* ordered MgMnS$_{1.5}$Te$_{0.5}$ in Cm, no. 8, moments aligned ↑↑↓: PBE0 largest spin moment on one atom 4.472 μB, energy relative to the parallel start -78.88 meV per Mn atom
* VSe in Cmcm, +1.5% uniaxial strain along [010]: PBEsol largest spin moment on one atom 2.018 μB, energy relative to the unstrained cell 0.545 meV/atom, uniaxial stress, positive in tension 0.807 GPa
* RbCoO6Br in P312: r2SCAN largest spin moment on one atom 0.626 μB
* C4H12Br4CuN2 in C2/c, at 3 GPa: rVV10 largest spin moment on one atom 0.425 μB
* Eu$_{3}$SnZnTe$_{5}$ in R3m, no. 160, under an applied pressure of 0.5 GPa: HSE06 largest spin moment on one atom 6.966 μB
* Pb2RuTaO6 in P4/mmm, at 10 GPa: HSE06 largest spin moment on one atom 0.768 μB
* BaCaMnO$_{4}$ in I4mm, no. 107, ε_[001] = +1%, uniaxial: r2SCAN+rVV10 largest spin moment on one atom 2.547 μB
* TiV$_{2}$SnS$_{8}$ in P2/m, no. 10: HSE06+D3(BJ) largest spin moment on one atom 1.050 μB
* Y$_{2}$ScTiO$_{6}$ in R-3, no. 148: B1WC largest spin moment on one atom 0.776 μB, median energy of the optical transitions 9.301 eV
* NpH3 in P-3m1, +2.4% biaxial strain in the (0001) plane: GAM largest spin moment on one atom 3.770 μB
* BaVI$_{4}$ in P2/m, no. 10: DSH largest spin moment on one atom 2.741 μB
* C$_{5}$H$_{10}$N$_{2}$NiO$_{8}$ in P-1, no. 2: r2SCAN+rVV10 largest spin moment on one atom 1.714 μB
* hexagonal CsNiF$_{3}$ in P6$_{3}$/mmc, no. 194, ferromagnetically ordered: WC largest spin moment on one atom 1.663 μB [expt.: CsNiF3 (P63/mmc): ordered moment 2.26 μB (for Ni, neutron diffraction)]
* K$_{2}$BaMnV$_{2}$O$_{8}$ in P-3m1, no. 164: HSE06 largest spin moment on one atom 4.571 μB
* Ce$_{2}$Au$_{2}$O$_{2}$TeS in Imma, no. 74: SOGGA largest spin moment on one atom 0.398 μB
* MnMoAs2 in Pmn21, spins parallel: LDA largest spin moment on one atom 2.328 μB